BaLuP2O8 in No. 164, +1% isotropic strain within the (0001) plane
functional: r2SCAN
D(E) averaged from about 0.4 eV below to about 0.4 eV above E_F: 0.797 states/eV per atom
strain energy E_s: 1.529 meV atom⁻¹
average in-plane normal stress (+ tensile, − compressive): 1.525 GPa

ScBiO2 in R-3m
functional: MACE-MPA-0 (machine-learned potential)
lowest q = 0 optical phonon frequency ν_opt (minus sign if imaginary): 71.74 cm^-1

C6H8N3O5Re in No. 2
functional: DD-RSH-CAM
computed bandgap energy: 6.06 eV

indium telluride (In3Te4) in No. 166
functional: BEEF-vdW
D(E) averaged from about 0.2 eV below to about 0.2 eV above E_F: 0.209 states/eV per atom

Ti-Ta-Re compound TiTa4Re5 in No. 123
functional: HSE06
enthalpy of formation: -0.59 eV per atom

U2NiZnSn2 in P-6m2, +3% biaxial strain in the (0001) plane
functional: HSE06
remark: doubtful: the result may have an error that comes from the set-up or the analysis
highest spin magnetic moment among all atomic sites: 2.402 Bohr magnetons

ramsdellite TiO2 in No. 62, under uniaxial strain of +2.4% in the [001] direction
functional: HSE06
cell parameter a: 9.320 Å
b-axis length: 2.950 Å
c: 5.010 Å
crystal density: 3.851 g/cc
average nearest-neighbor distance ⟨d_NN⟩: 1.885 Å
shortest bond length from Ti to its first coordination sphere: 1.881 Å
experiment: TiO2 (Pnma): a = 9.459, b = 2.958, c = 4.902 Å (diffraction, on the paper's own axes); unstrained TiO2 (TiO2-R (ramsdellite), Pnma): density 3.87 g/cm³

Hf3SnSe7Te in P3m1
functional: LAK
remark: doubtful: the average over energy may be far from the value at the Fermi level itself, and can even change the other way
D(E) averaged from about 0.4 eV below to about 0.4 eV above E_F: 0.148 states/eV per atom

GeO2 in No. 12, under uniaxial strain of +1% in the [001] direction, other dimensions fixed
functional: HSE06
computed E_g (direct): 5.557 eV
strain energy E_s: 0.303 meV atom⁻¹
uniaxial tensile stress (negative in compression): 0.458 GPa
experiment: unstrained GeO2 (rutile, P42/mnm): band gap 4.68 eV

magnesium mercury beryllium telluride (MgHg2Be2Te5) in No. 44
functional: r2SCANh
computed bandgap energy: 1.43 eV

CuCo2Al3 in I4/mmm
functional: HISS
computed bandgap energy: 0.00 eV

Nb-W compound NbW7 in No. 123
functional: r2SCAN+SOC
D(E) averaged from about 0.2 eV below to about 0.2 eV above E_F: 0.341 states/eV per atom